Simulation summary

## tetragonal scheelite BiVO4 [I41/a]
SevenNet-0 (machine-learned potential) results
lowest ω_opt(Γ) (< 0 if imaginary): 56.60 cm⁻¹

## Nb2CrMn intermetallic [Fm-3m]
DFT (PBEsol) results
mean density of states in a window of roughly ±0.2 eV centred on EF: 0.799 states/eV per atom
G_Hill: 86.00 GPa
VRH Young's modulus: 229.6 GPa
elastic tensor component C11: 421.5 GPa
elastic tensor component C12: 136.5 GPa
elastic tensor component C44: 60.56 GPa

## ordered Hf0.25Zr0.75NbN [I4mm]
MACE-MPA-0 (machine-learned potential) results
E_form: -1.2 eV atom⁻¹

## ordered Ga0.5Al0.5P0.5As0.5 [R3m]
DFT (PBEsol) results
mean atomic volume: 21 Å³/atom

## CuAl2-type In2Cu [I4/mcm]
rMS-RPBEl results
mean atomic volume: 20 Å³/atom

## aluminum antimonide AlSb [F-43m], uniaxial strain ε = -3% along [111]
DFT (r2SCAN) results
remark: without LO-TO splitting
ω_max(Γ): 326 cm⁻¹
experiment: unstrained AlSb (F-43m): highest zone-centre phonon 319 cm⁻¹ (infrared reststrahlen reflectivity)

## NbCu intermetallic [P63/mmc]
DFT (PBEsol) results
mean density of states in a window of roughly ±0.2 eV centred on EF: 0.609 states/eV per atom
mean magnitude of the group velocity on the Fermi surface: 2.863 10⁵ m/s
unscreened plasma energy averaged over polarisation directions: 2.886 eV
ħω_p,ab: 2.977 eV
Drude ħω_p (c-axis component): 2.696 eV
ρ0λ averaged over transport directions: 23.10 10⁻¹⁶ Ω m²

## Hg3BeSe2Te2 [R3m]
HSE12 results
remark: doubtful
calculated minimum direct band gap: 0.312 eV

## scandium indium nitride Sc2InN3 [I4/mmm], under biaxial strain of +0.75% in the (001) plane
DFT (r2SCAN) results
lattice parameter along the a axis: 3.247 Å
cell length c: 13.68 Å
calculated density: 5.684 g/cm3
mean nearest-neighbor separation: 2.236 Å
d_min(Sc–first shell): 2.207 Å
first-shell Sc bond distance (max.): 2.296 Å

## ordered Ba0.5Ca0.5ZnIn [P-3m1]
r2SCAN+SOC results
mean atomic volume: 27 Å³/atom

## ordered CuAlS1.5Te0.5 [C2]
DFT (LDA) results
lowest ω_opt(Γ) (< 0 if imaginary): 67.28 cm⁻¹

## ordered Cd0.125Hg0.5Zn0.375Te [P3m1]
WC results
calculated Eg: 0.0 eV

## magnesium lanthanum niobium oxide Mg2LaNbO6 [R3]
SevenNet-0 (machine-learned potential) results
lowest ω_opt(Γ) (< 0 if imaginary): 115.8 cm⁻¹

## lithium magnesium phosphide LiMgP [R-3m]
PBEsol+D3(BJ) results
remark: without LO-TO splitting
ω_max(Γ): 403 cm⁻¹

## beta-CuCNS [P63mc], under biaxial strain of +0.5% in the (10-10) plane
MACE-MPA-0 (machine-learned potential) results
mean atomic volume: 18 Å³/atom
experiment: unstrained CuCNS (Pbca): volume 16.53 Å³/atom (diffraction)

## Na2InSbI5Br [P1]
DFT (LDA) results
mixing energy relative to Na2InSbI6 and Na2InSbBr6 in the R3 structure: 2.922 meV per atom